{"compound": "NbMoS4", "space_group": "C2/m", "system": "sheet, 1 layer", "method": "vdW-DF-C09", "formation energy [eV per atom]": -1.2}
{"compound": "Zn₃Cd₃S₄Se₂", "space_group": "P3m1", "system": "gallium dopant on a cadmium site (Ga_Cd) (site 2 of 3), site fraction 1/9", "method": "DFT (PBEsol)", "calculated widest gap near the Fermi level [eV]": 0.890, "calculated gap between filled and empty levels [eV]": 0.000}
{"compound": "beta-Zn₂BaAs₂", "space_group": "I4/mmm", "system": "tellurium dopant on an arsenic site (Te_As), site fraction 1/10", "method": "vdW-DF", "remark": "doubtful", "density of states within about 0.4 eV of the Fermi level [states/eV per atom]": 0.114}
{"compound": "FeCoB", "space_group": "Ima2", "system": "(010) surface, 5.0 Å film", "method": "DFT (PBEsol)", "magnetic moment [μB per atom]": 1.1}
{"compound": "Ga₂In₄Se₃S₃", "space_group": "Cm", "method": "PET-OMat-S+D3(BJ) (machine-learned potential)", "formation energy [eV per atom]": -0.5}
{"compound": "ZnCdSeTe", "space_group": "Pmm2", "method": "DFT (PBEsol)", "lattice constant a [Å]": 4.250, "lattice constant b [Å]": 4.300, "lattice constant c [Å]": 6.087}
{"compound": "Y4In4AlGaN10", "space_group": "P2/m", "method": "DFT (PBEsol)", "mean distance from Al to its 6 nearest neighbours [Å]": 2.200, "mean distance from Ga to its 6 nearest neighbours [Å]": 2.247}
{"compound": "Fe3NiI4Br4", "system": "sheet", "method": "DFT (PBEsol)", "mean distance to the nearest neighbour [Å]": 2.620, "height between the outermost atoms [Å]": 3.124, "lattice constant a [Å]": 7.594, "mean distance from Ni to its 6 nearest neighbours [Å]": 2.625, "mean distance from Fe to its 6 nearest neighbours [Å]": 2.677}
{"compound": "PtSnSSe₃", "space_group": "P3m1", "system": "phosphorus dopant on a selenium site (P_Se) (site 1 of 3), site fraction 1/12", "method": "optB88-vdW", "remark": "doubtful: it includes the strain energy of another functional's geometry", "substitution energy [eV]": 0.5}
{"compound": "GaInAsSb", "space_group": "R3m", "method": "DFT (PBE)", "density of states within about 0.2 eV of the Fermi level [states/eV per atom]": 0.103}
{"compound": "SnSi5", "space_group": "P3m1", "system": "(11-20) surface, 4.0 Å film, hydrogen-capped", "method": "DFT (PBEsol)", "electron affinity [eV]": 3.1}
{"compound": "SnSiS₂Se₂", "space_group": "Pm", "method": "PET-OMat-S+D3(BJ) (machine-learned potential)", "formation energy [eV per atom]": -0.4}
{"compound": "Na5Li3O4", "space_group": "P-43m", "method": "DFT (PBE)", "mean electronic relative permittivity": 3.086, "long-wavelength refractive index (mean over directions)": 1.757, "birefringence (extraordinary less ordinary index)": 0.000}
{"compound": "ferroelectric lithium tantalate", "space_group": "R3c", "experiment": "band gap 4.8 eV (powder, UV-vis diffuse reflectance)", "method": "GW (G0W0 from PBEsol)", "calculated band gap [eV]": 5.4}
{"compound": "ordered In₀.₅Al₀.₅Sb (11-20) surface", "space_group": "P3m1", "system": "9.1 Å thin film", "method": "DFT (PBEsol)", "electron affinity [eV]": 3.9}
{"compound": "HfSiO₄ (hafnium silicate)", "space_group": "Cmmm", "experiment": "HfSiO4 (hafnon (zircon structure), I41/amd): formation enthalpy -2050.6 kJ/mol (298 K, drop solution calorimetry)", "method": "DFT (PBEsol)", "formation energy [eV per atom]": -3.1}
{"compound": "Pb5Se2Te3", "space_group": "C2/m", "system": "(010) surface, 12.6 Å film", "method": "DFT (PBEsol)", "electron affinity [eV]": 3.7}
{"compound": "ThFe2CSi", "space_group": "Cmcm", "system": "(100) surface, 5.8 Å film", "method": "MACE-MPA-0 (machine-learned potential)", "surface energy [J/m²]": 1.9}
{"compound": "NbTiN₂", "space_group": "I4₁/amd", "method": "WC", "density of states within about 0.4 eV of the Fermi level [states/eV per atom]": 0.470}
{"compound": "ZnMg₂Cd₃Te₆", "space_group": "P31m", "method": "DFT (LDA)", "remark": "doubtful: it includes the strain energy of another functional's geometry", "formation energy [eV per atom]": -0.5}
{"compound": "Al₂InScN₄", "space_group": "I-4", "system": "neutral missing scandium atom (V_Sc), 32-atom host supercell", "method": "DFT (LDA)", "net spin moment of the cell [μB]": 1, "largest spin moment on one atom [μB]": 0.250}
{"compound": "FeCoNi2", "space_group": "Pmmm", "system": "(110) surface, 6.0 Å film", "method": "DFT (PBEsol)", "mean distance to the nearest neighbour [Å]": 2.399, "distance between the film's outermost nuclei [Å]": 4.104, "shortest distance between two atoms [Å]": 2.382}
{"compound": "molybdomenite (lead selenite)", "method": "rVV10", "hole mass (harmonic mean over directions) [m_e]": 2.101}
{"compound": "trigonal lithium niobate", "system": "neutral missing niobium atom (V_Nb), 40-atom cell, chemical potentials of the pure elements", "method": "DFT (PBEsol)", "formation energy [eV]": 17.5}